HSE06 predicts that C14H13Cl2NO4 (P-1, No. 2) has a calculated smallest direct band-gap energy Eg,dir of 5.15 eV and a calculated band-gap energy (incl. SOC) of 5.15 eV.

HSE06 gives HgEuGeSe4 (Ama2, No. 40) a calculated smallest direct band-gap energy Eg,dir of 1.52 eV. In experiments on it, the band gap is 1.97 eV (UV-vis-NIR diffuse reflectance).

HSE06 gives ZnInGaSe2S2 (P1) a calculated smallest direct band-gap energy Eg,dir of 2.54 eV and a calculated band-gap energy (incl. SOC) of 2.48 eV.

HSE06 gives GaBiO3 (Pnma, No. 62) a calculated smallest direct band-gap energy Eg,dir of 4.27 eV, a calculated band-gap energy (incl. SOC) of 3.28 eV and a calculated smallest direct gap including spin–orbit coupling (SOC) of 3.58 eV.

r2SCAN predicts that HoHO (F-43m, No. 216) (remark: 4f levels left out) has a calculated smallest direct band-gap energy Eg,dir of 4.67 eV.

r2SCAN gives MnGeN2 (Pna21, No. 33) a calculated smallest direct band-gap energy Eg,dir of 2.00 eV.

HSE06 predicts that C12H16BrNO3 (P-1, No. 2) has a calculated smallest direct band-gap energy Eg,dir of 4.90 eV and a calculated band-gap energy (incl. SOC) of 4.86 eV.

HSE06 predicts that ordered Hg0.5Cd0.5Se (Pmn21, No. 31) has a calculated smallest direct band-gap energy Eg,dir of 0.64 eV, a calculated band-gap energy (incl. SOC) of 0.53 eV and a calculated smallest direct gap including spin–orbit coupling (SOC) of 0.53 eV.

HSE06 gives Al2Cu2SeS3 (C2, No. 5) a calculated smallest direct band-gap energy Eg,dir of 2.85 eV and a calculated band-gap energy (incl. SOC) of 2.84 eV.

r2SCAN predicts that IrRb2Br2F4 (I4/mmm, No. 139) has a calculated smallest direct band-gap energy Eg,dir of 0.56 eV.

HSE06 predicts that NdK2P2S7 (P21/c, No. 14) (remark: 4f levels left out) has a calculated smallest direct band-gap energy Eg,dir of 3.30 eV.

r2SCAN+rVV10 gives C16H15ClN4O2 (P-1, No. 2) a calculated smallest direct band-gap energy Eg,dir of 2.13 eV.

HSE06 gives SrAt2 (P-3m1) a calculated smallest direct band-gap energy Eg,dir of 3.71 eV, a calculated band-gap energy (incl. SOC) of 2.79 eV and a calculated smallest direct gap including spin–orbit coupling (SOC) of 2.79 eV.

HSE06 predicts that TaCrBa2O6 (P63/mmc, No. 194) has a calculated smallest direct band-gap energy Eg,dir of 3.92 eV and a calculated band-gap energy (incl. SOC) of 3.80 eV.

HSE06 gives C3H9N9O2 (P21) a calculated smallest direct band-gap energy Eg,dir of 4.55 eV and a calculated band-gap energy (incl. SOC) of 4.45 eV.

HSE06 predicts that AgRbC2 (P4/mmm, No. 123) has a calculated smallest direct band-gap energy Eg,dir of 3.76 eV and a calculated band-gap energy (incl. SOC) of 3.52 eV.

HSE06 predicts that BiCs2Br5 (Pnma, No. 62) has a calculated smallest direct band-gap energy Eg,dir of 3.88 eV, a calculated band-gap energy (incl. SOC) of 3.00 eV and a calculated smallest direct gap including spin–orbit coupling (SOC) of 3.00 eV.

HSE06 gives Ta2AcTlO7 (P4/mmm, No. 123) a calculated smallest direct band-gap energy Eg,dir of 4.08 eV, a calculated band-gap energy (incl. SOC) of 3.73 eV and a calculated smallest direct gap including spin–orbit coupling (SOC) of 3.98 eV.

HSE06 predicts that NpSrF6 (Fm-3m, No. 225) has a calculated smallest direct band-gap energy Eg,dir of 4.26 eV.

HSE06 predicts that KNaMnCl4 (P21/m) has a calculated smallest direct band-gap energy Eg,dir of 5.31 eV.

HSE06 gives V3Zn2O8 (C2/m, No. 12) a calculated smallest direct band-gap energy Eg,dir of 2.59 eV.

HSE06 predicts that NpKCs2O5 (Immm, No. 71) has a calculated smallest direct band-gap energy Eg,dir of 3.07 eV, a calculated band-gap energy (incl. SOC) of 2.54 eV and a calculated smallest direct gap including spin–orbit coupling (SOC) of 2.68 eV.

HSE06 predicts that K2AsHF6 (P1, No. 1) has a calculated smallest direct band-gap energy Eg,dir of 6.55 eV and a calculated band-gap energy (incl. SOC) of 6.49 eV.

HSE06 predicts that Rb2SmYSe4 (P2/m) (remark: 4f levels left out) has a calculated smallest direct band-gap energy Eg,dir of 2.70 eV.

HSE06 predicts that MnCaBa2N4 (Pbca, No. 61) has a calculated smallest direct band-gap energy Eg,dir of 1.20 eV.

HSE06 predicts that IrMgBa2O6 (Fm-3m, No. 225) has a calculated smallest direct band-gap energy Eg,dir of 1.76 eV.

HSE06 predicts that NaGa(SeO4)2 (C2/m) has a calculated smallest direct band-gap energy Eg,dir of 4.99 eV and a calculated band-gap energy (incl. SOC) of 4.77 eV.

HSE06 predicts that SrAs2P (C2/m, No. 12) has a calculated smallest direct band-gap energy Eg,dir of 0.13 eV, a calculated band-gap energy (incl. SOC) of 0.13 eV and a calculated smallest direct gap including spin–orbit coupling (SOC) of 0.13 eV.

HSE06 predicts that Ba5Zn2B4O12F2 (C2/c, No. 15) has a calculated smallest direct band-gap energy Eg,dir of 5.55 eV and a calculated band-gap energy (incl. SOC) of 5.49 eV.

r2SCAN gives AmClF2 (Cmcm, No. 63) a calculated smallest direct band-gap energy Eg,dir of 0.52 eV and a calculated band-gap energy (incl. SOC) of 0.25 eV.

HSE06 predicts that Na2CuAuTe2 (P-6m2) has a calculated smallest direct band-gap energy Eg,dir of 0.16 eV and a calculated band-gap energy (incl. SOC) of 0.00 eV.

HSE06 gives C22H13F (P21) a calculated smallest direct band-gap energy Eg,dir of 3.33 eV and a calculated band-gap energy (incl. SOC) of 3.09 eV.